compound  space group  system  theory  remark  result  observed
Fe₄CoNi₅  P4/mmm  -  PET-OMat-S (machine-learned potential)  without LO-TO splitting  highest zone-center phonon frequency 283 cm⁻¹  -
57R-carborundum  -  -  GFN1-xTB (tight binding)  -  volume 11 Å³ per atom  SiC (P3m1): volume 10.34 Å³/atom (diffraction)
AgCd₂AlS₄  Pmn2₁  +1% (001) biaxial strain  DFT (PBEsol)  -  lattice constant a 8.127 Å; lattice constant b 6.936 Å; lattice constant c 6.516 Å; density 4.412 g/cm³; mean distance to the nearest neighbour 2.362 Å; shortest distance from S to its first shell of neighbours 2.262 Å  -
NbCuCoAg  Pmmm  -  DFT (PBEsol)  -  density of states within about 0.2 eV of the Fermi level 0.866 states/eV per atom; mean Fermi velocity 3.495 10⁵ m/s  -
InAlO₃  I4/mcm  -  DFT (r2SCAN)  -  mean electron effective mass 0.25 electron masses  -
CrNbO₄ (chromium orthoniobate)  Cmmm  -  DFT (r2SCAN)  -  largest spin moment on one atom 2.677 μB  -
Nb₆CP₅  P2/m  P = 3 GPa  DFT (PBE)  -  calculated band gap 0.0 eV  -
ordered Ga₀.₇₅Al₀.₂₅P₀.₇₅As₀.₂₅  R3m  -4.5% (11-20) biaxial strain  PET-OMat-S+D3(BJ) (machine-learned potential)  -  energy relative to the unstrained cell 45.34 meV/atom; mean in-plane stress, positive in tension -7.865 GPa  -
ScPb₂NbO₆  Amm2  -  LAK  -  formation energy -2.6 eV per atom  -
Au₄VO₄  I-42m  -  PET-OMat-S (machine-learned potential)  without LO-TO splitting  highest zone-center phonon frequency 733 cm⁻¹  -
Cu2O  Pn-3m  +4.5% biaxial strain in the (001) plane, other dimensions held  DFT (PBE)  -  mean in-plane stress, positive in tension 8.345 GPa  -
ordered Mg₀.₅Cd₀.₅Te  R3m  -  DFT (PBEsol)  without LO-TO splitting  highest zone-center phonon frequency 249 cm⁻¹  -
RhPtAl₂  P4/mmm  keeping the RhNiAl₂ lattice  AM05  -  density of states within about 0.2 eV of the Fermi level 0.510 states/eV per atom; mean Fermi velocity 5.004 10⁵ m/s  -
ordered SnS₁.₂₅Se₀.₇₅  Cm  P = 4 GPa  HSEsol  -  calculated smallest direct gap 1.132 eV  SnS1.25Se0.75 (alloy, P-3m1) at ambient pressure: optical gap 1.71 eV (300 K, piezoreflectance)
VMo₄Si₁₀  I4/mmm  P = 7.5 GPa  PET-OMAD-S (machine-learned potential)  -  volume 13 Å³ per atom  -
CO₂ (carbon dioxide)  C2  -  DFT (PBEsol)  -  density 2.643 g/cm³; mean distance to the nearest neighbour 1.387 Å; lattice constant a 6.061 Å; lattice constant b 9.992 Å; lattice constant c 4.008 Å; β of the conventional cell 114.3 °  CO2 (solid, Pa-3): density 1522 kg/m³, or 1.522 g/cm³ (213 K)
SnC  P63mc  -  DFT (LDA)  -  hole mass (harmonic mean over directions) 0.249 m_e  -
ordered Ga₀.₅Al₀.₅As₀.₅Sb₀.₅  P3m1  -  DFT (PBEsol)  doubtful: the gap is so narrow that the bands may be inverted  hole mass (harmonic mean over directions) 0.131 m_e  -
ordered Ge₀.₅Si₀.₅O₂  C2  C2 ordered phase, 12% dissimilar pairs  optB86b-vdW  doubtful: it includes the strain energy of another functional's geometry  formation energy -2.3 eV per atom  -
Au8S  Immm  -  DFT (PBEsol)  -  density of states within about 0.2 eV of the Fermi level 0.333 states/eV per atom  -
Li₂PdH₂  I4/mmm  -  vdW-DF-C09  -  formation energy -0.5 eV per atom  -
cubic germanium(II) sulfide  Fm-3m  -  rev-vdW-DF2  -  volume 20 Å³ per atom  GeS (Pnma): volume 20.48 Å³/atom (diffraction)
MoWB2  I41md  -  DFT (PBE)  -  density 11.97 g/cm³; mean distance to the nearest neighbour 2.104 Å; lattice constant a 3.134 Å; lattice constant c 17.02 Å; mean distance from the W site to its 6 nearest neighbours 2.329 Å  -
Hf₃TiCN₃  P4mm  +2% (110) biaxial strain  DFT (r2SCAN)  -  volume 12 Å³ per atom  -